First-principles data

With rSCAN, we obtain for TiMn$_{2}$Mg (P4/mmm) (remark: doubtful) a net magnetic moment μ of 0.96 μ_B/atom.
With WC, we obtain for Ba$_{2}$MgB$_{2}$O$_{6}$ (R$\bar{3}$m) a volume of 12.3 Å^3/atom. Experimentally, it has a volume of 12.38 Å³/atom (diffraction).
Calculations on Zr$_{2}$N$_{2}$Te (P6$_{3}$/mmc) with DFT-r2SCAN yield a volume of 16.8 Å^3/atom.
With SevenNet-0 (machine-learned potential), we obtain for Mo4NiGaC2 (P-6m2) a Voigt–Reuss–Hill shear modulus of 52.78 GPa, a Young's modulus E in the Hill approximation of 146.4 GPa, an elastic constant C$_{11}$ of 268.6 GPa, an elastic constant C$_{12}$ of 155.6 GPa, an elastic constant C$_{13}$ of 198.1 GPa and an elastic constant C$_{33}$ of 339.0 GPa.
Calculations on FePd$_{4}$Au (Pmmm) (up-down-up-down spin configuration) with DFT-PBEsol yield a maximum spin magnetic moment on a single atom of 3.166 μ_B, an energy relative to the FM-initialized state of 94.94 meV per Fe atom and a N(E) within ~0.4 eV of E$_{F}$ of 1.007 states/eV per atom.
Calculations on Zr$_{4}$Au$_{4}$AlGa$_{3}$ (P$\bar{4}$3m) (uniaxially strained by +3% along [001]) with DFT-HSE06 yield a strong optical absorption onset E$_{onset}$ at 10 μm⁻¹ of 1.331 eV, a reflectance R at λ = 589 nm of 46.99 %, a real part of the complex refractive index at 589 nm of 5.009, an optical extinction coefficient at a wavelength of 589 nm of 1.301 and an optical extinction coefficient at a wavelength of 193 nm of 2.128.
With r2SCAN+SOC, we obtain for strontium dioxide (I4/mmm) (uniaxially strained by -1% along [100]) an E$_{strained}$ − E$_{unstrained}$ of 0.671 meV atom⁻¹ and a uniaxial stress (+ tensile, − compressive) of -1.515 GPa.
With r2SCAN+D4, we obtain for AlB$_{2}$As$_{3}$ (P6$_{3}$mc) (keeping the AlB$_{2}$P$_{3}$ lattice) a N(E) within ~0.4 eV of E$_{F}$ of 0.103 states/eV per atom.
Calculations on nickel subselenide (Cmcm) with DFT-PBEsol yield a volume of 13.4 Å^3/atom. As measured, Ni3Se2 (R32) has a volume of 15.21 Å³/atom (diffraction).
Calculations on Co2NbGe2 (P4/mbm) with DFT-PBEsol (remark: without LO-TO splitting) yield a highest Γ-point phonon frequency of 293 cm-1.
With vdW-DF, we obtain for HfTi$_{2}$Ga$_{4}$ (Immm) (at p = 4 GPa) a N(E) within ~0.2 eV of E$_{F}$ of 0.464 states/eV per atom.
With DFT-PBEsol, we obtain for Ti$_{2}$TaNbCo$_{2}$Al$_{10}$ (I4/mmm) a volume of 14.8 Å^3/atom.
Calculations on Rb$_{4}$KH$_{5}$ (R$\bar{3}$m) with DFT-HSE06 yield a calculated energy gap of 4.00 eV.
With DFT-HSE06, we obtain for AgRbSn$_{2}$O$_{3}$ (R$\bar{3}$m) a volume of 20.6 Å^3/atom.
Calculations on CsK$_{2}$AsO$_{4}$ (I$\bar{4}$2m) (uniaxially strained by -0.5% along [110]) with MACE-MPA-0 (machine-learned potential) yield an E$_{strained}$ − E$_{unstrained}$ of 0.027 meV atom⁻¹ and a uniaxial stress (+ tensile, − compressive) of -0.079 GPa.
With PET-OMat-S (machine-learned potential), we obtain for FeRh$_{2}$Zn (P4/mmm) (remark: without LO-TO splitting) a highest Γ-point phonon frequency of 242 cm-1.
Calculations on Te$_{2}$Se (R3m) ((0001) biaxial strain, ε = +2.4%) with GW (G₀W₀@r2SCAN) yield a calculated energy gap of 0.45 eV.
Calculations on C$_{3}$H$_{6}$N$_{8}$ (P$\bar{1}$) (at p = 2 GPa) with PET-OMat-S+D3(BJ) (machine-learned potential) yield a volume of 7.9 Å^3/atom. In the lab, C3H6N8 (P-1) at ambient pressure shows a volume of 8.57 Å³/atom (150 K, diffraction).
Calculations on TiNbRh6In4 (Cmmm) with PET-MAD-S 1.6 (machine-learned potential) (remark: doubtful: it relaxed to a cell whose proportions differ from the given one's by over 8%) yield a softest optical mode frequency at q = 0 (negative if unstable) of 70.85 cm-1.
Calculations on RuPt2NiAl4 (Cmmm) (+2% biaxial strain in the (010) plane, other dimensions held) with DFT-PBEsol yield a N(E) within ~0.2 eV of E$_{F}$ of 0.397 states/eV per atom, an E$_{strained}$ − E$_{unstrained}$ of 13.18 meV atom⁻¹ and a mean biaxial stress (tension positive) of 7.484 GPa.
Calculations on PbMg$_{4}$S$_{3}$Se$_{2}$ (Imm2) with DFT-HSE06 yield a calculated density of 3.517 g/cm³, a mean nearest-neighbor separation of 2.529 Å, a unit-cell parameter a of 4.154 Å, a cell parameter along the b axis of 4.208 Å, a lattice constant c of 30.18 Å and an average Mg-site bond length (4 nearest neighbors) of 2.512 Å.
With DFT-PBEsol, we obtain for HfIrSi$_{5}$ (P4/mmm) (remark: without LO-TO splitting) a highest Γ-point phonon frequency of 341 cm-1.
With DFT-r2SCAN, we obtain for MgPd$_{2}$Zn (P4/mmm) (P4/mmm chemical order, 67% hetero-pairs) a calculated density of 8.584 g/cm³ and a mean nearest-neighbor separation of 2.681 Å.
Calculations on YAlGeO$_{5}$ (Pbam) with DFT-r2SCAN yield a conduction-band effective mass of 0.49 m₀.
With DFT-PBEsol, we obtain for YRu (R-3m) a softest optical mode frequency at q = 0 (negative if unstable) of 130.9 cm-1.
With DFT-PBEsol, we obtain for Mo$_{2}$AuSe$_{4}$ (Fd$\bar{3}$m) (remark: not the ground state) a volume of 21.6 Å^3/atom.
Calculations on LiSb$_{3}$O$_{4}$Br$_{2}$ (Amm2) (keeping the LiSb$_{3}$O$_{4}$Cl$_{2}$ lattice) with DFT-PBEsol yield an elastic Debye temperature θ$_{D}$ of 317.4 K.
Calculations on Mg$_{2}$LaTaO$_{6}$ (R$\bar{3}$) (at p = 10 GPa) with DFT-HSE06 yield a calculated lowest direct band-gap energy E$_{dir}$ of 6.027 eV and a 50th-percentile optical transition energy of 10.66 eV.
With GW (G₀W₀@PBEsol), we obtain for Rb$_{3}$NbO$_{4}$ (I$\bar{4}$2m) ((100) biaxial strain, ε = +1.5%) a calculated lowest direct band-gap energy E$_{dir}$ of 5.046 eV.
With MACE-MPA-0 (machine-learned potential), we obtain for Mn$_{3}$Co$_{4}$Al (Cmmm) ((001) biaxial strain, ε = +1.5%) an E$_{strained}$ − E$_{unstrained}$ of 4.478 meV atom⁻¹ and a mean biaxial stress (tension positive) of 4.053 GPa.
With r2SCAN+D3(BJ), we obtain for In4TeSeS2 (P1) a conduction-band effective mass of 0.16 m₀.
Calculations on Mg$_{2}$TaO$_{3}$ (P$\bar{3}$m1) with DFT-PBEsol yield a bulk elastic modulus of 207 GPa.